PET-OMat-S+D3(BJ) (machine-learned potential) run on LiCuHgSiS4 (#82) finished: E_f = -0.72 eV per atom
PBEsol run on Si3NbO8 (Cmmm) finished: volume = 8.8 Å3/atom
SevenNet-0 (machine-learned potential) run on Pb3Ge2O7 (#167) finished: elastic stiffness constant C44 = 16.50 GPa, Poisson's ratio (Voigt–Reuss–Hill average) = 0.310, isotropic aggregate V_P = 2.179 km/s, transverse wave speed c_T in a polycrystalline solid = 1.143 km/s, θ_D from the mean sound velocity = 143.9 K
r²SCAN+rVV10 run on Ni2CuTi5 (#44) finished: E_f = -0.10 eV per atom
HSE06 run on Na2GaBO4 (I-4) finished: calculated E_g = 5.67 eV
r²SCAN+D4 run on C7H6N4S (#2) finished: volume = 10.8 Å3/atom; vs experiment: volume 11.13 Å³/atom (100 K, diffraction)
SevenNet-l3i5 (machine-learned potential) run on Hf2Mn3Fe (#166) finished: minimum optical phonon frequency ω_min at the Γ point (imaginary modes negative) = 98.68 cm⁻¹
PET-OMAD-S (machine-learned potential) run on RbAlBiH (R3m) finished: elastic stiffness constant C44 = 9.90 GPa, Poisson's ratio (Voigt–Reuss–Hill average) = 0.270, isotropic aggregate V_P = 2.884 km/s, transverse wave speed c_T in a polycrystalline solid = 1.619 km/s, θ_D from the mean sound velocity = 176.0 K
HSE06 run on MoCo3Si4 (#146) finished: volume = 11.7 Å3/atom
PBEsol run on BAl2N2As (#156) finished: K_0 = 168 GPa
r2SCAN run on TiIr2Ge (#225), cell parameters taken from FeIr2Ge finished: calculated E_g = 0.00 eV
LDA run on TaNbWS6 (#8) finished: calculated E_g = 0.00 eV
HSE06 run on chalcopyrite zinc tin arsenide, -0.75% isotropic strain within the (001) plane finished: a-axis lattice constant = 5.835 Å, length of lattice vector c = 11.87 Å, density = 5.489 g/cm³, average nearest-neighbour interatomic distance = 2.509 Å, min. As–1NN distance = 2.475 Å, longest As bond length in the first coordination shell = 2.611 Å; vs experiment: unstrained ZnSnAs2 (I-42d): density 5.53 g/cm³ (298 K, pycnometry); unstrained ZnSnAs2 (chalcopyrite, I-42d): a = 5.851, c = 11.704 Å (298 K)
HSE06 run on InGa2AlP4 (#82) finished: E_f = -0.51 eV per atom
LDA (VWN) run on BaB2O3F2 (P31m), on the lattice of PbB2O3F2 finished: calculated direct band gap = 7.699 eV
vdW-DF-C09 run on In2Al2PAs3 (#156) finished: volume = 25.3 Å3/atom